formula; symmetry; system; measured; functional; volume per atom [Å^3/atom]
YbCsS₂; P6₃/mmc; -; -; HSE06; 27.8
SiSe2; Fd-3m; -; SiSe2 (Ibam): volume = 28.25 Å³/atom (diffraction); PET-MAD-S 1.6 (machine-learned potential); 48.3
C₁₈H₄Cl₄P₄S₄; P1̄; -; -; HSE06+D3; 16.0
ordered Al₀.₅Ga₀.₅N; P3m1; -; -; r2SCAN; 8.8
AlZn₂NaSe₄; Aem2; -; -; PBEsol; 24.4
CuCNS; P6₃mc; -; CuCNS (Pbca): volume = 16.53 Å³/atom (diffraction); HSE06; 17.9
C₁₀H₁₂N₂O₈S₂; P1̄; at p = 1.5 GPa; C10H12N2O8S2 (P-1) at ambient pressure: volume = 10.53 Å³/atom (diffraction); rVV10; 9.6
LuCr2Ga2; I4/mmm; -; -; PBEsol; 16.1
Sn₂AgNi₅; R3m; at p = 2 GPa; -; SevenNet-0 (machine-learned potential); 13.9
Co₃NiGe₃Si; R3; (101̄0)-plane biaxial strain: -0.8%; -; PBEsol; 11.6
Mg4Zn4S7Se; P3m1; +3% biaxial strain in the (10-10) plane; -; MACE-MPA-0 (machine-learned potential); 22.9
GaHgZr₂; P4/mmm; -; -; r2SCAN; 19.8
HgSn₂Pb₃Te₆; C2/m; -; -; HSE06; 32.6
Mo₂VTi₂; R3̄m; -; -; PBEsol; 15.0
RuMg₂H₆; Fm3̄m; -2% strain applied along the [111] axis; -; PBEsol; 7.8
ZrHfO₂Se₂; Pmm2; at p = 8 GPa; -; PBEsol; 18.2